Calculated properties

Task: estimate the SCAN result for Ag2ReCl6 in Fm-3m.
Answer: formation energy -0.57 eV per atom

Task: estimate the DFT (PBEsol) result for Pt5Si in P-62m, #189.
Answer: density of states within about 0.2 eV of the Fermi level 0.904 states/eV per atom

Task: estimate the PET-OMat-S (machine-learned potential) result for GeSiC3 in Imm2, #44.
Answer: volume 10.2 Å³ per atom

Q: What does DFT (PBEsol) give for PtCu3 in P4/nmm (+1.2% biaxial strain in the (001) plane)?
A: The volume is 12.4 Å³ per atom.

Q: What does r2SCAN meta-GGA give for AgAu2Al3In in Amm2 (on the lattice of AgCu2Al3In)?
A: The mean distance to the nearest neighbour is 2.758 Å and the mean distance from the Au site to its 12 nearest neighbours is 2.801 Å.

Task: estimate the DFT (PBEsol) result for In4SiO8 in C2/m, #12 (constrained to the Y4SiO8 lattice) (remark: doubtful).
Answer: hole mass (harmonic mean over directions) 5.299 m_e

Task: estimate the SOGGA11 result for wurtzite ZnSe in P6_3mc, #186 (uniaxial strain ∥ [11-20]: +3%).
Answer: volume 24.4 Å³ per atom
Experiment gives unstrained ZnSe (P63mc) a volume of 22.39 Å³/atom (diffraction).

Task: estimate the SevenNet-l3i5 (machine-learned potential) result for Cu2C2N2TeSe in P3m1, #156.
Answer: lowest optical phonon at the zone centre (negative if imaginary) 13.71 cm⁻¹

Q: What does MACE-MPA-0 (machine-learned potential) give for CsAuO in Cmcm, #63 (remark: doubtful: it relaxed to a cell whose proportions differ from the given one's by over 8%; without LO-TO splitting)?
A: The highest zone-center phonon frequency is 541 cm⁻¹.

Q: What does HISS give for CS2 in P42/mnm (at 4 GPa)?
A: The calculated smallest direct gap is 3.582 eV.

Q: What does DFT (PBEsol) give for Ni7Pd2 in P-62m, #189?
A: The density is 9.896 g/cm³, the mean distance to the nearest neighbour is 2.407 Å, the lattice constant a is 6.923 Å, the lattice constant c is 2.522 Å and the mean distance from the Pd site to its 11 nearest neighbours is 2.543 Å.

Q: What does HSEsol give for Nb7Mn in I4/mmm, #139?
A: The calculated band gap is 0.00 eV.

Task: estimate the rSCAN result for CsOsBr6 in R-3m (at 1 GPa).
Answer: largest spin moment on one atom 2.057 μB

Task: estimate the DFT (PBEsol) result for Zn7S3Se4 in Imm2, #44 ((001) in-plane biaxial strain of +1%).
Answer: mean electron effective mass 0.12 electron masses

Task: estimate the r2SCAN meta-GGA result for NiCo5Ge3 in P6_3/mcm, #193.
Answer: density of states within about 0.4 eV of the Fermi level 0.761 states/eV per atom, spin polarisation near the Fermi level -10.68 % and largest spin moment on one atom 1.394 μB

Task: estimate the MACE-MPA-0 (machine-learned potential) result for LaIrAs in I4_1md, #109 (uniaxial strain ∥ [100]: -4.5%).
Answer: volume 22.0 Å³ per atom

Task: estimate the DFT (PBEsol) result for Mo3Al3Co2 in Pmm2, #25.
Answer: volume 13.8 Å³ per atom

Task: estimate the PET-OMAD-S (machine-learned potential) result for CdPbSSe in R3m.
Answer: lowest optical phonon at the zone centre (negative if imaginary) 65.02 cm⁻¹

Q: What does v2-sregTM give for TiFeO3 in Pm-3m (remark: doubtful)?
A: The density of states within about 0.2 eV of the Fermi level is 0.650 states/eV per atom, the spin polarisation near the Fermi level is -77.07 % and the largest spin moment on one atom is 1.303 μB.
In the lab, TiFeO3 (ilmenite, R-3) shows an ordered moment of 4 μB (for Fe).

Q: What does DFT (PBEsol) give for Pt2Mo-type VNi2 in Immm, #71?
A: The volume is 11.0 Å³ per atom.
When it is measured, the volume is 11.57 Å³/atom (diffraction).

Task: estimate the r2SCAN meta-GGA result for B6As5Sb in Pm, #6 (remark: doubtful).
Answer: mean electron effective mass 0.29 electron masses

Q: What does TASK give for TlInF2 in Amm2, #38?
A: The mean electron effective mass is 0.53 electron masses.

Task: estimate the r²SCAN+D3(BJ) result for TiHfZrTaSe8 in Cm, #8 (4 GPa).
Answer: density of states within about 0.4 eV of the Fermi level 0.317 states/eV per atom

Q: What does DFT (PBEsol) give for Ag2HfWO6 in R3, #146 (remark: doubtful: two programs disagree under PBEsol)?
A: The median energy of the optical transitions is 5.523 eV.

Q: What does revTPSS give for TaCrW in P-4m2, #115?
A: The density of states within about 0.4 eV of the Fermi level is 0.923 states/eV per atom.

Task: estimate the SevenNet-l3i5 (machine-learned potential) result for BiFe2AlO6 in P4/mmm, #123.
Answer: lowest optical phonon at the zone centre (negative if imaginary) -302.7 cm⁻¹

Q: What does DFT (PBEsol) give for LaYMn4Si4 in Cmmm?
A: The lowest optical phonon at the zone centre (negative if imaginary) is 103.5 cm⁻¹.

Task: estimate the r²SCAN+D3(BJ) result for C4H9N5 in C2/c (-1.5% biaxial strain in the (001) plane).
Answer: volume 8.3 Å³ per atom
Experimentally, unstrained C4H9N5 (C2/c) has a volume of 8.69 Å³/atom (150 K, diffraction).

Q: What does r2SCAN meta-GGA give for AgCuBi in I4/mmm, #139 (uniaxial strain ∥ [100]: +1.2%)?
A: The density of states within about 0.2 eV of the Fermi level is 0.421 states/eV per atom, the energy relative to the unstrained cell is 0.648 meV/atom and the uniaxial stress, positive in tension is 0.843 GPa.

Task: estimate the DFT (PBEsol) result for MnPt5 in Cmmm, #65.
Answer: volume 14.7 Å³ per atom

Q: What does PET-OMat-S (machine-learned potential) give for V6Pt7 in R-3m, #166?
A: The lowest optical phonon at the zone centre (negative if imaginary) is -39.61 cm⁻¹.

Q: What does DFT (PBEsol) give for NaHS in Pmc2_1, #26?
A: The volume is 21.6 Å³ per atom.